First-principles data

At the LAK level, NbRuNiSi2 (I-4m2) (on the lattice of ZrRuNiSi2) shows a density of states within about 0.2 eV of the Fermi level of 0.497 states/eV per atom.
At the GW (G₀W₀@PBE) level, sinoite (Si2N2O) (at 6 GPa) shows a theoretical smallest direct gap of 7.600 eV.
At the LDA level, InAuPdSn (P3m1) shows a density of states within about 0.2 eV of the Fermi level of 0.478 states/eV per atom and a mean Fermi velocity of 8.242 10⁵ m/s.
At the GW (G₀W₀@PBE) level, SiC (P3m1) shows a theoretical smallest direct gap of 3.102 eV. Experimentally, SiC (3C, F-43m) has a smallest direct gap of 6.0 eV (298 K).
According to PBEsol, BaZn (Pm-3m) has an elastic constant C44 of 21.55 GPa, a Poisson's ratio (Hill average) of 0.200, a longitudinal speed of sound in a polycrystal of 3.057 km/s, a transverse speed of sound in a polycrystal of 1.872 km/s and an elastic Debye temperature of 194.6 K.
According to PBEsol, NaCl-type AgCl has a theoretical band gap of 0.72 eV. Measurements on it find a band gap of 3.3 eV (rock-salt, indirect).
At the PET-OMAD-S (machine-learned potential) level, K3Ba (Fm-3m) shows a highest zone-centre vibration of the computed cell of 95.97 cm⁻¹ and an energy of mixing from K and Ba in the Im-3m structure of 86.16 meV/atom.
At the PET-OMat-S (machine-learned potential) level, rhombohedral Al4C3 (+0.75% uniaxial strain along [0001]) shows a volume of 11.7 Å³ per atom. In the lab, unstrained Al4C3 (R-3m) shows a volume of 11.42 Å³/atom (diffraction).
According to PBEsol, CuAl3 (I4/mmm) has a volume of 14.8 Å³ per atom.
At the PBEsol level, B2 MgAu (Pm-3m) shows a density of states within about 0.2 eV of the Fermi level of 0.272 states/eV per atom, a mean Fermi velocity of 13.03 10⁵ m/s, a Drude plasma energy (mean over directions) of 8.813 eV and a resistivity times mean free path, ρλ (mean over directions) of 8.758 10⁻¹⁶ Ω m².
At the PET-OMat-S (machine-learned potential) level, ZnSiN2 (P3m1) (remark: without LO-TO splitting) shows a highest zone-center phonon of 976 cm⁻¹.
According to r2SCAN, Pd2GeSi (P4/mmm) has a density of states within about 0.2 eV of the Fermi level of 0.421 states/eV per atom, a mean Fermi velocity of 7.300 10⁵ m/s, an elastic constant C11 of 176.9 GPa, an elastic constant C12 of 105.7 GPa, an elastic constant C13 of 102.2 GPa and an elastic constant C33 of 116.1 GPa.